First-principles data

[rVV10] Ge4SSe2Te (Pm): unit-cell parameter a = 4.569 angstrom, lattice parameter b = 3.977 angstrom, c = 11.35 angstrom, crystallographic density Dx = 4.898 g/cm3, ⟨dNN⟩ = 2.584 angstrom, β angle of the conventional unit cell = 90.64 deg
[GGA-PBEsol] YInAlN3 (I4mm, #107), 10 GPa: unit-cell parameter a = 3.236 angstrom, c = 13.12 angstrom, crystallographic density Dx = 6.592 g/cm3, ⟨dNN⟩ = 2.071 angstrom, minimum distance from In to its nearest neighbors = 2.109 angstrom, d_max from In to its first coordination shell = 2.412 angstrom
[LDA] Pb2ZrSnO6 (R3m, #160), +1.6% equibiaxial strain in (0001): unit-cell parameter a = 5.867 angstrom, c = 14.16 angstrom, crystallographic density Dx = 8.501 g/cm3, ⟨dNN⟩ = 2.113 angstrom, minimum distance from Pb to its nearest neighbors = 2.423 angstrom, d_max from Pb to its first coordination shell = 2.451 angstrom
[GGA-PBE] Zr2PtNiSi4 (Pm), -2% biaxial strain in the (001) plane: unit-cell parameter a = 5.200 angstrom, lattice parameter b = 3.896 angstrom, c = 5.928 angstrom, crystallographic density Dx = 7.586 g/cm3, ⟨dNN⟩ = 2.517 angstrom, minimum distance from Ni to its nearest neighbors = 2.415 angstrom
[GGA-PBE] α-NaCoO2, 5 GPa: unit-cell parameter a = 2.901 angstrom, c = 15.36 angstrom, crystallographic density Dx = 5.069 g/cm3, ⟨dNN⟩ = 2.030 angstrom [expt.: NaCoO2 (O3-type layered, R-3m) at ambient pressure: a = 2.886, c = 15.587 Å (300 K, hexagonal setting, synchrotron powder XRD)]
[PBE+D3(BJ)] PtSSe (P3m1), P3m1 order with 60% unlike pairs: unit-cell parameter a = 3.675 angstrom, c = 23.62 angstrom, crystallographic density Dx = 9.197 g/cm3, ⟨dNN⟩ = 2.454 angstrom
[GGA-PBEsol] ordered Mg0.5Zn0.5O (Pmc2_1, #26): unit-cell parameter a = 3.273 angstrom, lattice parameter b = 5.613 angstrom, c = 5.163 angstrom, crystallographic density Dx = 4.261 g/cm3, ⟨dNN⟩ = 1.968 angstrom, minimum distance from O to its nearest neighbors = 1.962 angstrom
[GGA-PBEsol] ordered In0.5Ga0.5Se0.5Te0.5 (Cm, #8), -0.5% equibiaxial strain in (100): unit-cell parameter a = 17.83 angstrom, lattice parameter b = 4.131 angstrom, c = 8.184 angstrom, crystallographic density Dx = 6.638 g/cm3, ⟨dNN⟩ = 2.819 angstrom, minimum distance from Ga to its nearest neighbors = 2.755 angstrom